At the hybrid DFT (HSE06) level, ZrNCl (zirconium chloronitride) (R-3m) shows a calculated E_g (direct) of 3.16 eV. Experimentally, it has a smallest direct gap of 3.4 eV (at an unstated temperature, by optical absorption).
According to hybrid DFT (HSE06), KInTe2 (I4/mcm) has a calculated E_g (direct) of 2.07 eV and a mass density of 4.79 g/cm3.